Si3Ge2Sn [P3m1], -2.4% biaxial strain in the (10-10) plane
functional: PBEsol
unit-cell parameter c: 9.665 Å
D_calc: 4.317 g/cm³
average nearest-neighbour interatomic distance: 2.395 Å
min. Ge–1NN distance: 2.404 Å
distance from germanium to the furthest atom in its first coordination sphere: 2.528 Å
lattice strain Δd/d_0 of the (10-10) planes: 1.623 %

LiNiSeTe [R3m], at 12 GPa
functional: PBEsol
remark: doubtful
unit-cell parameter c: 16.89 Å

Ni2AgAl2 [#166]
functional: PBEsol
remark: doubtful
unit-cell parameter c: 30.59 Å

Sr2PtTeO6 [#87], +0.75% biaxial strain in the (100) plane
functional: PBE
unit-cell parameter c: 8.433 Å
D_calc: 7.055 g/cm³
average nearest-neighbour interatomic distance: 2.191 Å
min. Pt–1NN distance: 2.067 Å
distance from platinum to the furthest atom in its first coordination sphere: 2.105 Å
lattice strain Δd/d_0 of the (100) planes: -0.812 %

33R-SiC [R3m], -0.5% uniaxial strain along [1-100]
functional: PBE
unit-cell parameter c: 83.56 Å
D_calc: 3.182 g/cm³
average nearest-neighbour interatomic distance: 1.890 Å
min. C–1NN distance: 1.889 Å
distance from carbon to the furthest atom in its first coordination sphere: 1.903 Å
average strain perpendicular to the loading direction: 0.072 %
observed: unstrained SiC (33R, R3m): a = 3.073, c = 82.96 Å; unstrained SiC (4H, P63mc): density = 3.21 g/cm³

Ba6In5N [#167], -2.4% biaxial strain in the (11-20) plane
functional: PBE
unit-cell parameter c: 43.60 Å
D_calc: 5.442 g/cm³
average nearest-neighbour interatomic distance: 2.888 Å
min. N–1NN distance: 2.740 Å
distance from nitrogen to the furthest atom in its first coordination sphere: 2.801 Å
lattice strain Δd/d_0 of the (11-20) planes: 2.331 %
observed: unstrained Ba6In5N (R-3c): a = 8.234, c = 44.12 Å (293 K, diffraction)

tetragonal PbTiO3, +3% uniaxial strain along [100]
functional: PBE
unit-cell parameter c: 4.669 Å
D_calc: 7.148 g/cm³
average nearest-neighbour interatomic distance: 1.993 Å
min. O–1NN distance: 1.738 Å
distance from oxygen to the furthest atom in its first coordination sphere: 2.034 Å
average strain perpendicular to the loading direction: -1.460 %
observed: unstrained PbTiO3 (P4mm): density = 7.9 g/cm³ (single crystal); unstrained PbTiO3 (tetragonal perovskite, P4mm): a = 3.902, c = 4.156 Å (single crystal, 298 K, neutron diffraction)

TiMoCoAl5 [P4/mmm], +1.5% uniaxial strain along [100]
functional: PBE
unit-cell parameter c: 8.377 Å
D_calc: 4.757 g/cm³
average nearest-neighbour interatomic distance: 2.653 Å
min. Mo–1NN distance: 2.653 Å
distance from molybdenum to the furthest atom in its first coordination sphere: 2.878 Å
average strain perpendicular to the loading direction: -0.599 %